Computed values

Crystal & Space group & System & lab value & Functional & Remark & Result \\
\hline
chromium disulfide & Fd$\bar{3}$m & (001)-layered antiferromagnetic order & - & PBEsol & - & crystallographic density D$_{x}$ 3.973 g cm⁻³; ⟨d$_{NN}$⟩ 2.307 angstrom \\
KLaRu$_{2}$O$_{6}$ & Amm2 & biaxial ε$_{∥}$ = +1.5%, (001) plane & - & MACE-MPA-0+D3(BJ) (machine-learned potential) & - & cell volume per atom 13 Å³ per atom \\
chromium triiodide & - & isolated sheet & - & r²SCAN & - & maximum spin magnetic moment on a single atom 3.203 Bohr magnetons \\
TaNb2CN2 & Immm & +1.5% uniaxial strain along [010] & - & PBEsol & - & density of states N(E) averaged over approximately E$_{F}$ ± 0.2 eV 0.436 states/eV per atom; ΔE vs. the undeformed cell 5.051 meV per atom; uniaxial stress (tension positive) 9.835 GPa \\
defect chalcopyrite cadmium thiogallate & I$\bar{4}$ & - & smallest direct gap 3.25 eV (thiogallate, 300 K, forbidden transition, optical) & HSE06@PBE & - & calculated minimum direct band gap 3.063 eV \\
orthorhombic perovskite lanthanum indate & - & under uniaxial strain of +1.5% in the [010] direction & - & HSE06@PBE & - & calculated E$_{g}$ 4.0 eV \\
LaNi$_{4}$As$_{2}$ & P4$_{2}$/mnm & - & - & PBE & - & cell volume per atom 15 Å³ per atom \\
Cu2ZnSnO4 & P-3m1 & - & - & r²SCAN & doubtful: it includes the strain energy of another functional's geometry & ΔH$_{f}$ -1.0 eV/atom \\
Na$_{2}$ZnGeO$_{4}$ & Pmm2 & - & - & revPBE & - & ΔH$_{f}$ -1.3 eV/atom \\
Al$_{2}$Cu & P$\bar{3}$m1 & biaxial ε$_{∥}$ = +1.2%, (0001) plane & - & PBE & - & density of states N(E) averaged over approximately E$_{F}$ ± 0.2 eV 0.241 states/eV per atom; mean Fermi speed 10.15 10⁵ m/s; ⟨σ$_{∥}$⟩ (tension positive) 2.116 GPa \\
Ga$_{3}$ScAl$_{2}$N$_{6}$ & P31m & - & - & PET-OMat-S (machine-learned potential) & - & B$_{0}$ 169 GPa \\
AlCu & P4/mmm & biaxial ε$_{∥}$ = -1%, (110) plane & - & PBE & - & density of states N(E) averaged over approximately E$_{F}$ ± 0.2 eV 0.316 states/eV per atom; mean Fermi speed 9.504 10⁵ m/s; ΔE vs. the undeformed cell 2.075 meV per atom; ⟨σ$_{∥}$⟩ (tension positive) -2.623 GPa \\
ZnSnO2 & P4mm & - & - & LDA & - & calculated minimum direct band gap 1.756 eV \\
Zr$_{4}$Al$_{3}$ & P6/mmm & biaxial ε$_{∥}$ = +1.2%, (0001) plane & - & PW91 & - & density of states N(E) averaged over approximately E$_{F}$ ± 0.2 eV 0.513 states/eV per atom \\
InCrBr3 & P21/c & - & - & rev-vdW-DF2 & - & lattice parameter a 4.123 angstrom; lattice parameter b 14.79 angstrom; c-axis length 9.286 angstrom; crystallographic density D$_{x}$ 4.781 g cm⁻³; ⟨d$_{NN}$⟩ 2.661 angstrom; cell angle beta (conventional cell) 94.28 degrees \\
rutile germanium dioxide & P4$_{2}$/mnm & - & electronic permittivity 4.4 (along c), refractive index 2.016 (crystalline, 6-coordinated Ge, at 589 nm, mean over crystal directions if anisotropic) & PBEsol & - & frequency of the lowest Γ-point optical mode (negative values denote imaginary frequencies) 151.3 1/cm; orientationally averaged electronic relative permittivity ε$_{r}$,∞ 4.404; polarization-averaged long-wavelength refractive index 2.099 \\